{"formula": "silicon(IV) oxide", "sg": "I4₁/amd", "case": "Ag at the Si position (Ag_Si), 1 in 10", "xc": "mBJ", "net spin magnetization integrated over the cell [μ_B]": 1, "maximum local spin moment [μ_B]": 0.390}
{"formula": "NiCuAl", "sg": "F4̄3m", "case": "(110) surface, 7.9 Å film", "xc": "DFT (PBE)", "surface energy [J m⁻²]": 1.24}
{"formula": "rock-salt lead monotelluride", "case": "(001) surface, 16.1 Å film", "xc": "DFT (PBEsol)", "surface energy [J m⁻²]": 0.24}
{"formula": "BaAlSi", "sg": "P-6m2", "xc": "r2SCAN meta-GGA", "cell parameter a [Å]": 4.302, "c-axis lattice parameter [Å]": 5.213}
{"formula": "Y₂Ni₂Ge", "case": "(100) thin film, about 8 Å thick (on the ordered crystal's own axes), with Co for the outermost Ni", "xc": "r2SCAN meta-GGA", "work function Φ [eV]": 3.47}
{"formula": "AgBi₂S₃Br", "sg": "P2₁/m", "case": "(010) surface, 6.0 Å film", "xc": "DFT (PBEsol)", "surface energy [J m⁻²]": 0.51}
{"formula": "HfTiSi4", "sg": "Amm2", "case": "Ga substituting for Si (site 3 of 4), 5% Ga", "xc": "DFT (PBE)", "electronic density of states near the Fermi level (within about 0.4 eV) [states/eV per atom]": 0.250}
{"formula": "Na₂GeS₃", "sg": "Cmc2₁", "xc": "r2SCAN meta-GGA", "ρ [g/cm^3]": 2.395, "average nearest-neighbour interatomic distance [Å]": 2.389, "cell parameter a [Å]": 13.15, "unit cell dimension b [Å]": 7.730, "c-axis lattice parameter [Å]": 5.862, "mean Na–neighbor distance (4 nearest neighbors) [Å]": 2.812, "measured": "Na2GeS3 (monoclinic, P21/c): density = 2.51 g/cm³"}
{"formula": "HfTi₂N₃", "sg": "I4/mmm", "case": "(110) surface, 8.7 Å film", "xc": "DFT (PBEsol)", "surface energy [J m⁻²]": 1.57}
{"formula": "ScInO₃", "sg": "P6₃/mmc", "xc": "DFT (PBE)", "theoretical maximum bandgap in the neighbourhood of the Fermi energy [eV]": 2.237, "theoretical HOMO-LUMO gap [eV]": 2.237}
{"formula": "TiMoSi₄", "sg": "P2/c", "case": "neutral Ti monovacancy (V_Ti), 24-atom cell", "xc": "DFT (PBEsol)", "electronic density of states near the Fermi level (within about 0.4 eV) [states/eV per atom]": 0.364}
{"formula": "rhombohedral germanium(II) selenide", "case": "isolated sheet, 5 layers", "xc": "LDA (VWN)", "theoretical E_g [eV]": 0.00, "measured": "GeSe (Pnma): band gap = 1.26 eV (nanostructure, 4 layers, diffuse reflectance)"}
{"formula": "CsCl-type LaZn", "case": "Cu at the Zn position (Cu_Zn), 1 in 16", "xc": "vdW-DF2", "remark": "doubtful: it includes the strain energy of another functional's geometry", "substitution energy E_sub [eV]": 0.65}
{"formula": "tellurium(VI) oxide", "sg": "Pnma", "case": "(100) surface, 5.3 Å film", "xc": "DFT (PBE)", "E_vac − E_VBM [eV]": 8.28}
{"formula": "ordered BaI₁.₇₅Cl₀.₂₅", "sg": "Pm", "xc": "DFT (PBEsol)", "theoretical E_g [eV]": 3.18}
{"formula": "Co", "sg": "Fm-3m", "case": "(001) surface, 14.1 Å film", "xc": "MACE-MPA-0 (machine-learned potential)", "surface energy [J m⁻²]": 2.61, "measured": "Co (Fm-3m): mean surface energy = 2.282 J/m² (high temperature, near melting point)"}
{"formula": "Fe2SbAsS2", "sg": "Pc", "case": "(010) surface, 17.4 Å film", "xc": "DFT-LDA", "remark": "doubtful", "E_vac − E_VBM [eV]": 4.92}
{"formula": "Ba₂ZrTiO₆", "sg": "P4mm", "xc": "revPBE", "remark": "doubtful: it includes the strain energy of another functional's geometry", "E_f [eV atom⁻¹]": -3.01}
{"formula": "CaCdSn2O6", "sg": "R3", "xc": "r2SCAN+D3(BJ)", "remark": "doubtful: it includes the strain energy of another functional's geometry", "E_f [eV atom⁻¹]": -2.10}
{"formula": "Hf₃Nb₅C₂N₆", "sg": "Amm2", "xc": "DFT (PBE)", "V/N [Å³ per atom]": 11.3}
{"formula": "Si₉C", "sg": "R3m", "xc": "DFT (PBEsol)", "cell parameter a [Å]": 3.698, "c-axis lattice parameter [Å]": 45.76, "ρ [g/cm^3]": 2.434, "average nearest-neighbour interatomic distance [Å]": 2.212, "smallest interatomic separation [Å]": 1.910}
{"formula": "NaCrSe₂", "sg": "R3̄m", "case": "(112̄0) surface, 7.6 Å film", "xc": "revPBE", "E_vac − E_VBM [eV]": 4.07}
{"formula": "bcc indium metal", "xc": "r2SCAN meta-GGA", "electronic density of states near the Fermi level (within about 0.2 eV) [states/eV per atom]": 0.449, "average band velocity magnitude at E_F [10⁵ m/s]": 15.47}
{"formula": "InVO₃", "sg": "R3̄", "xc": "PET-OMat-S (machine-learned potential)", "stiffness matrix element C44 [GPa]": 7.51}